{"formula": "Mg8HfSi7F48", "sg": "R-3", "xc": "r²SCAN", "E_f [eV atom⁻¹]": -3.66}
{"formula": "CsLi2O4TiTl", "sg": "P-1, No. 2", "xc": "r²SCAN+rVV10", "E_f [eV atom⁻¹]": -2.24}
{"formula": "BiKO6PbTe", "sg": "P21, No. 4", "xc": "r²SCANh", "E_f [eV atom⁻¹]": -1.34}
{"formula": "As2Ba2Cd", "sg": "Pmmn, No. 59", "xc": "r²SCAN", "E_f [eV atom⁻¹]": -1.13}
{"formula": "wurtzite BeO", "sg": "P63mc", "xc": "r²SCAN", "E_f [eV atom⁻¹]": -2.97, "measured": "formation enthalpy -609.4 kJ/mol (298 K, Kubaschewski thermochemical tables)"}
{"formula": "Ba5Sb3", "sg": "P63/mcm", "xc": "r²SCAN+rVV10", "E_f [eV atom⁻¹]": -1.26}
{"formula": "Al3Co4Zn", "sg": "Im-3m, No. 229", "xc": "r²SCAN", "E_f [eV atom⁻¹]": -0.37}
{"formula": "Th2GeTe", "sg": "R-3m", "xc": "PBEsol", "E_f [eV atom⁻¹]": -1.00}
{"formula": "BaIr2", "sg": "P4132, No. 213", "xc": "r²SCAN", "E_f [eV atom⁻¹]": -0.36}
{"formula": "C4NbTi5", "sg": "C2/m, No. 12", "xc": "r²SCAN", "E_f [eV atom⁻¹]": -0.80}
{"formula": "Nb2O5 (niobium pentoxide)", "sg": "Pba2, No. 32", "xc": "r²SCAN", "E_f [eV atom⁻¹]": -2.86, "measured": "Nb2O5 (monoclinic): formation enthalpy -1897 kJ/mol (298 K)"}
{"formula": "AgInZrF8", "sg": "P-1", "xc": "HSE06", "E_f [eV atom⁻¹]": -2.93}